Calculated properties

We ran PET-OMat-S (machine-learned potential) on HfTaNbN3 [P21/m, No. 11] (remark: without LO-TO splitting) and found that its top zone-centre optical mode is 618 cm-1. When Ga3As3N8 [Pm, No. 6] is calculated with PET-OMat-S (machine-learned potential) (remark: without LO-TO splitting), the top zone-centre optical mode is 879 cm-1. When ordered Mg0.5Zn0.5O [R3m, No. 160] (-1.2% uniaxial strain along [11-20]) is calculated with GGA-PBE (remark: without LO-TO splitting), the top zone-centre optical mode is 530 cm-1. When ZrVCSi [R3m, No. 160] is calculated with PET-OMat-S (machine-learned potential) (remark: without LO-TO splitting), the top zone-centre optical mode is 604 cm-1. We ran rigid-ion Morse (force field) on ZrTiO4 [I-4m2] (+1.5% uniaxial strain along [001]) (remark: without LO-TO splitting) and found that its top zone-centre optical mode is 942 cm-1. When unstrained ZrTiO4 (alloy, Pbcn) is measured, the highest zone-centre phonon is 799 cm⁻¹ (Raman spectroscopy). We ran GGA-PBE on Rb2S3 [Cmc21] (on the lattice of Cs2S3) (remark: without LO-TO splitting) and found that its top zone-centre optical mode is 446 cm-1. We ran MACE-MPA-0 (machine-learned potential) on MgLaYO4 [I4mm] (remark: without LO-TO splitting) and found that its top zone-centre optical mode is 732 cm-1. We ran GGA-PBEsol on MgPbO2 [P4/nmm] (+1.6% uniaxial strain along [001]) (remark: without LO-TO splitting) and found that its top zone-centre optical mode is 645 cm-1. When a sheet of W2TeSe3 is calculated with r2SCAN meta-GGA (remark: without LO-TO splitting), the top zone-centre optical mode is 294 cm-1. We ran MACE-MPA-0+D3(BJ) (machine-learned potential) on ordered SrZr0.5Hf0.5O3 [Amm2, No. 38] (remark: without LO-TO splitting) and found that its top zone-centre optical mode is 804 cm-1. We ran r2SCAN+rVV10 on HfSeS [P-3m1, No. 164] (+3% biaxial strain in the (0001) plane) (remark: without LO-TO splitting) and found that its top zone-centre optical mode is 306 cm-1. We ran GGA-PBEsol on SrTiO3 [P4mm, No. 99] (remark: without LO-TO splitting) and found that its top zone-centre optical mode is 545 cm-1. Experimentally, SrTiO3 (cubic perovskite, Pm-3m) has a highest zone-centre phonon of 544 cm⁻¹ (single crystal, 300 K, infrared ellipsometry). When w-InN (-1.5% biaxial strain in the (10-10) plane) is calculated with PET-MAD-S 1.6+D3(BJ) (machine-learned potential) (remark: without LO-TO splitting), the top zone-centre optical mode is 589 cm-1. Experimentally, InN (F-43m) has a highest zone-centre phonon of 457 cm⁻¹ (film, Raman scattering). When GaAl2N3 [Cmc21, No. 36] is calculated with GGA-PBEsol (remark: without LO-TO splitting), the top zone-centre optical mode is 785 cm-1. We ran PBE+D3(BJ) on AuScF4 [Cmmm, No. 65] (remark: without LO-TO splitting) and found that its top zone-centre optical mode is 491 cm-1. When ordered In0.5Ga0.5S0.5Se0.5 [P-6m2, No. 187] (+0.75% biaxial strain in the (0001) plane) is calculated with PBE+D3(BJ) (remark: without LO-TO splitting), the top zone-centre optical mode is 311 cm-1.